Simulation summary

Compound & Symmetry & System & Method & Remark & Result & experiment \\
\hline
YZrIr2Ga & F222 & - & HISS & - & calculated E_gap 0.0 eV & - \\
cubic V6PtNi & Pm-3 & - & HSE06 & - & V/N 13 Å³ per atom & - \\
tetradymite-type Bi2Te2Se & R-3m & - & LDA & - & V/N 31 Å³ per atom & - \\
rhombohedral Hf2IrNi3 & R-3m & - & PBEsol & - & ΔHf -0.6 eV/atom & - \\
tetragonal BaNi2Sn2O7 & I4/mmm & - & SevenNet-0 (machine-learned potential) & not the ground state; without LO-TO splitting & highest optical phonon frequency at Γ 615 1/cm & - \\
rhombohedral PdCu & R-3m & fixed PdAg cell & r2SCAN+D3(BJ)-ATM & - & resistivity–mean free path product in the basal plane 7.953 10⁻¹⁶ Ω m²; c-axis resistivity–mean free path product 12.45 10⁻¹⁶ Ω m² & - \\
orthorhombic B4AlSb3As2 & Imm2 & - & SCAN+rVV10 & - & N(E) within ~0.2 eV of EF 0.066 states/eV per atom & - \\
α-Rh2As & - & - & r2SCAN & - & N(E) within ~0.2 eV of EF 0.342 states/eV per atom; average Fermi velocity 8.210 10⁵ m/s; Hill shear modulus 78.99 GPa; polycrystalline Young's modulus (Hill) 210.5 GPa; elastic stiffness constant C11 381.5 GPa; elastic stiffness constant C12 123.8 GPa & - \\
rhombohedral BaMoF6 & R-3 & - & HSE06 & - & lowest optical phonon frequency at Γ (imaginary shown as negative) 19.88 1/cm & - \\
monoclinic Mg3HfZr5N3 & Cm & - & r2SCAN & - & N(E) within ~0.4 eV of EF 0.546 states/eV per atom; maximum phonon frequency at Γ (simulation cell) 509.5 1/cm & - \\
tetragonal Hf4NiAl & I422 & - & HSE06 & - & ΔHf -0.2 eV/atom & - \\
cubic NbAl & Fd-3m & fixed WAl cell & AM05 & - & N(E) within ~0.2 eV of EF 0.782 states/eV per atom & - \\
tetragonal LaAlPb & I41md & - & PBEsol & - & N(E) within ~0.2 eV of EF 0.386 states/eV per atom & - \\
trigonal Sc2InAl3N6 & P-3m1 & - & AM05 & - & harmonic mean of the directional hole effective masses 0.626 m_e & - \\
triclinic CsVOBr3Cl & P1 & - & DD-PBE0+SOC & - & calculated direct band gap 2.893 eV & - \\
LaScCN2O2 & P3m1 & - & PBEsol & doubtful & average electron effective mass 1.60 m_e & - \\
rhombohedral TaTe2H & R3m & - & rVV10 & - & elastic stiffness constant C33 46.77 GPa; elastic stiffness constant C44 12.01 GPa; ν_VRH 0.254 & - \\
cubic Hf2RuCu & Fm-3m & under uniaxial strain of -1.6% in the [110] direction & r2SCAN & without LO-TO splitting & highest optical phonon frequency at Γ 167 1/cm & - \\
Sn2SeTe & R-3m & - & PET-OMAD-S (machine-learned potential) & - & lowest optical phonon frequency at Γ (imaginary shown as negative) 22.29 1/cm & - \\
CdSnSSe & P-6m2 & - & r2SCAN+rVV10 & - & V/N 24 Å³ per atom & - \\
tetragonal Zn2SnSiAs4 & I-42m & - & r2SCAN & - & a-axis lattice constant 5.702 angstrom; unit cell dimension c 11.43 angstrom; crystal density 5.158 g/cm³; average nearest-neighbor distance 2.426 angstrom; average distance from Zn to its 4 nearest neighbors 2.442 angstrom & - \\
hexagonal Ti4InC2Se & P-6m2 & - & HSE06 & - & N(E) within ~0.2 eV of EF 0.195 states/eV per atom & - \\
monoclinic ZrSSe & P21/m & - & LDA & doubtful: the gap is so narrow that the bands may be crossed or inverted & calculated E_gap 0.1 eV & ZrSSe (alloy, P-3m1): band gap 1.32 eV (optical absorption) \\
CsK3RbF5 & Cm & - & r2SCAN & - & crystal density 3.384 g/cm³; average nearest-neighbor distance 2.670 angstrom; a-axis lattice constant 12.99 angstrom; cell length b 3.897 angstrom; unit cell dimension c 9.581 angstrom; angle between the a and c axes of the conventional cell 119.4 deg & - \\
trigonal InGa2Al3Sb6 & P3m1 & -2% (11-20) biaxial strain & LDA & - & V/N 28 Å³ per atom & - \\
orthorhombic ordered Ge0.5Si2.5C & Amm2 & under 1.5 GPa & MACE-MPA-0 (machine-learned potential) & doubtful: it relaxed to a cell whose proportions differ from the given one's by over 8%; without LO-TO splitting & highest optical phonon frequency at Γ 587 1/cm & - \\
monoclinic In2Pb & C2/m & - & PET-MAD-S 1.6 (machine-learned potential) & - & incompressibility 43 GPa & - \\
monoclinic Sr2K3TlO4 & Cm & - & rVV10 & - & incompressibility 27 GPa & - \\
Hg5Se4Te & R3m & +1.2% uniaxial strain along [0001] & SevenNet-0 (machine-learned potential) & - & strain energy per atom 0.508 meV/atom; σ_uniaxial (tensile > 0) 0.424 GPa & - \\
BaSr2W2O9 & R3m & - & M06-SX & doubtful: it includes the strain energy of another functional's geometry & formation energy referenced to the R-3m phases of Ba3W2O9 and Sr3W2O9 3.562 meV/atom & - \\
orthorhombic PbMg3SSe3 & Pmm2 & - & PET-OMat-S (machine-learned potential) & - & V/N 29 Å³ per atom & - \\
Co2AlRu3Cu2 & I4mm & - & r2SCAN & - & N(E) within ~0.4 eV of EF 0.860 states/eV per atom; spin polarisation near the Fermi level -15.88 %; maximum phonon frequency at Γ (simulation cell) 324.7 1/cm; largest local magnetic moment (spin contribution) 1.735 μ_B & - \\